At the GGA-PBEsol level, InAlGa2PSb3 (space group Cm) shows a volume of 27.7 Å³/atom. At the optPBE-vdW level, PdNi3Si4 (space group Amm2) (-2% biaxial strain in the (100) plane) shows a volume of 12.5 Å³/atom. At the mBEEF level, FeMg₃O₄ (space group Pm3̄m, No. 221) (remark: not the ground state) shows a volume of 9.5 Å³/atom. At the HSE06 level, GaMnGe (space group P4/nmm, No. 129) shows a volume of 17.4 Å³/atom. According to GGA-PBEsol, Al₂CuAg₃ (space group P3m1, No. 156) has a volume of 15.6 Å³/atom. At the GGA-PBEsol level, SnAu₃ (space group P6₃/mmc, No. 194) shows a volume of 18.7 Å³/atom. According to r²SCAN, InNi₅P (space group P4/mmm, No. 123) has a volume of 12.1 Å³/atom. At the HSE06 level, Zn₂HgSSe₂ (space group P3m1, No. 156) shows a volume of 24.0 Å³/atom. According to PET-MAD-S 1.6+D3(BJ) (machine-learned potential), SnHfO₄ (space group Cmmm, No. 65) (at p = 7.5 GPa) has a volume of 11.9 Å³/atom. According to HISS, AlHf₅ (space group Cmmm, No. 65) has a volume of 21.5 Å³/atom. At the r²SCAN level, Hg2ZnSSe2 (space group Imm2) shows a volume of 25.8 Å³/atom. According to SOGGA, SnIn₂S (space group I4̄2d, No. 122) has a volume of 30.1 Å³/atom. According to GFN1-xTB (tight binding), Si₅CGe₄ (space group R3m, No. 160) has a volume of 20.6 Å³/atom. At the r²SCAN+rVV10 level, Ga₂PAs (space group Cm, No. 8) shows a volume of 21.2 Å³/atom. In the lab, unstrained InN (P63mc) shows a volume of 15.39 Å³/atom (diffraction). At the r²SCAN+rVV10 level, rock-salt InN (-0.5% [111] uniaxial strain) shows a volume of 12.5 Å³/atom. At the r²SCAN+SOC level, RhLaSiN (space group P4/nmm, No. 129) shows a volume of 16.4 Å³/atom. According to MACE-MPA-0+D3(BJ) (machine-learned potential), In₄Si₃GeO₁₄ (space group P1, No. 1) has a volume of 12.4 Å³/atom. At the PET-MAD-S 1.6 (machine-learned potential) level, ZnPbBiSb (space group Cc) shows a volume of 34.3 Å³/atom. According to BEEF-vdW, Ca2MgNi2 (space group Immm) has a volume of 21.7 Å³/atom. When unstrained BN (F-43m) is measured, the volume is 5.91 Å³/atom (diffraction). At the PET-OMat-S (machine-learned potential) level, wurtzite BN (-2.4% [11̄00] uniaxial strain) shows a volume of 5.8 Å³/atom. At the HSEsol level, BiZnSr₂As (space group Cmc2₁, No. 36) shows a volume of 30.1 Å³/atom. According to PET-OMAD-S (machine-learned potential), BaSrMg4Ag6 (space group P6/mmm) has a volume of 22.7 Å³/atom. At the HSE06 level, Ga₃Ru₂ (space group I4/mmm, No. 139) shows a volume of 13.7 Å³/atom. According to SevenNet-l3i5 (machine-learned potential), Al₂PSb (space group R3m, No. 160) (at p = 4 GPa) has a volume of 23.7 Å³/atom. According to r²SCAN+rVV10, Pb₂STe (space group Pmn2₁, No. 31) has a volume of 30.9 Å³/atom. Experiment gives unstrained SnS (Pnma) a volume of 24.54 Å³/atom (diffraction). At the optPBE-vdW level, α-SnS (space group Pnma, No. 62) (-1% [001] uniaxial strain) shows a volume of 26.1 Å³/atom. At the optB88-vdW level, cubic CaRbBr₃ shows a volume of 36.0 Å³/atom. At the GGA-PBEsol level, AuAgY₂Ca₂Te₆ (space group Amm2, No. 38) (biaxial ε∥ = +2%, (001) plane) shows a volume of 28.7 Å³/atom. According to r²SCAN, MgPdSrBa (space group R3m, No. 160) has a volume of 38.6 Å³/atom. At the r²SCAN level, In3AlAs3Sb (space group R3m) shows a volume of 28.7 Å³/atom. At the LDA level, Te4As3PI4 (space group P3m1) (+0.8% uniaxial strain along [1-100]) shows a volume of 29.4 Å³/atom. At the r²SCAN+D3(BJ) level, Al2Se2ClBr (space group Cm) shows a volume of 28.3 Å³/atom.